[r²SCAN+rVV10] CaCu2Sn2 (space group C2/m): plasma frequency along a = 5.84 eV, plasma frequency along b = 5.51 eV, plasma frequency along c = 4.38 eV, highest plasma frequency of any direction = 5.84 eV
[r²SCAN+rVV10] tetragonal CsI₂F (space group No. 123), (112) facet: surface energy = 0.20 J/m2
[r²SCAN+U] triclinic Cu₃Mo₂O₉ (space group No. 2): largest atomic moment = 0.71 μB, magnetisation = 0.00 T, lead of parallel spins over the best other order = -9 meV per magnetic atom; vs measured: Cu3Mo2O9 (monoclinic P2_1/m, P21/m): ordered moment = 0.5 μB (for Cu, 1.6 K, neutron powder diffraction)
[r²SCAN+U] monoclinic Li₃FeV₄O₁₂ (space group No. 5): net moment = 0.00 μB/atom
[HSEsol] WSb14O24 (space group P1): computed least direct gap = 3.90 eV, computed band gap with spin-orbit coupling = 3.78 eV, density = 5.55 g/cm³, energy above competing phases = 71 meV/atom
[r2SCAN] triclinic ZrGe₄O₁₀ (space group No. 2): volume = 10.0 Å³/atom
[Boltzmann equation in r²SCAN, with Bi's mass set to 121.8] trigonal Bi₂In₄S₉ (space group No. 165), temperature: 300, mass of: Bi, mass: 121.8: share of the lattice thermal conductivity that is tunnelling between modes at 300 K by the Boltzmann equation in r2SCAN, with one element's mass changed = 23.09 %, share of the heat-carrying phonons' scattering that is by four-phonon collisions at 300 K by the Boltzmann equation in r2SCAN, with one element's mass changed = 7.2 %, free path beyond which half of the heat is carried at 300 K by the Boltzmann equation in r2SCAN, with one element's mass changed = 29.1 nm, lattice thermal conductivity along a at 300 K by the Boltzmann equation in r2SCAN, with one element's mass changed = 1.78 W/(m K), lattice thermal conductivity along b at 300 K by the Boltzmann equation in r2SCAN, with one element's mass changed = 1.78 W/(m K), lattice thermal conductivity along c at 300 K by the Boltzmann equation in r2SCAN, with one element's mass changed = 2.38 W/(m K)
[Boltzmann equation in the hybrid HSE06] triclinic WTe₃O₁₂ (space group No. 2): share of the lattice thermal conductivity that is tunnelling between modes at 300 K by the Boltzmann equation in HSE06 = 1.46 %, ratio of the best direction's lattice thermal conductivity to the worst's at 300 K by the Boltzmann equation in HSE06 = 1.33, lattice thermal conductivity in its worst direction at 300 K by the Boltzmann equation in HSE06 = 26.25 W/(m K), mean width of the phonons, as a share of their frequency, at 300 K by the Boltzmann equation in HSE06 = 0.95 %, mean lattice thermal conductivity at 300 K by the Boltzmann equation in HSE06 = 29.99 W/(m K), mean lattice thermal conductivity in HSE06 at 300 K in grains of 20 nm = 8.38 W/(m K)
[HSE06] rhombohedral ScAsO₃ (space group No. 160): computed least direct gap = 5.83 eV, density = 3.83 g/cm³, energy above competing phases = 28 meV/atom
[r²SCAN+U] inverse spinel NiAl₂O₄ (space group No. 74): bulk modulus = 208 GPa
[PBEsol] trigonal Pt₂In₃ (space group No. 164): phonon-limited resistivity at 300 K = 9.9 μΩ cm
[r2SCAN] Ca3PdSi3 (space group Cmcm), (011) surface: work function = 2.50 eV
[r2SCAN] hexagonal HgS (space group No. 186): density = 7.42 g/cm³, energy above competing phases = 31 meV/atom, cohesive energy = 1.92 eV/atom; vs measured: HgS (phase not stated): cohesive energy = 391 kJ/mol (heats of formation); HgS (trigonal, red, P3121): density = 8.1 g/cm³ (293 K)
[r2SCAN] Sr2PdAl2 (space group C2/c), (110) surface: surface energy = 0.65 J/m2
[G0W0@r²SCAN] trigonal Y₂ScN₃ (space group No. 164), start: r²SCAN, carriers: electrons: electron mass by G0W0, in the lightest direction = 0.24 mₑ, electron mass by G0W0, in the heaviest direction = 0.25 mₑ, density-of-states mass of the electrons by G0W0 = 0.67 mₑ, assured density-of-states mass of the electrons by G0W0 = 0.67 mₑ, complexity factor of the electrons by G0W0 = 4.6, assured complexity factor of the electrons by G0W0 = 4.6
[r2SCAN] CuHgTeI (space group Pna21): net moment = 0.00 μB/atom
[r²SCAN+rVV10] orthorhombic Nb₃Cl₇ (space group No. 64): bulk modulus = 32 GPa
[r2SCAN] Sc4PtGa3 (space group Im-3m), (110) surface: surface energy = 1.15 J/m2
[r²SCAN+rVV10] rhombohedral NaCd₄P₃ (space group No. 166), (10-14) facet: surface energy = 0.56 J/m2
[r2SCAN] orthorhombic CaUPt₂Ge₂ (space group No. 44), (010) facet: surface energy = 1.34 J/m2
[PBEsol] SrCeO3 (space group Pnma): volume = 15.6 Å³/atom
[r2SCAN] cubic TaW₃ (space group No. 225): width of the hyperbolic range of photon energy = 0.00 eV, chroma C* = 4, lightness L* = 78, redness a* = 3, yellowness b* = 1, least plasma energy over polarisations = 7.05 eV
[r²SCAN+U] pyrochlore Lu₂V₂O₇: lowest optical vibration = 35 cm⁻¹
[r²SCAN+rVV10] distorted antiperovskite Ca₃AsN, (121) facet: surface energy = 1.06 J/m2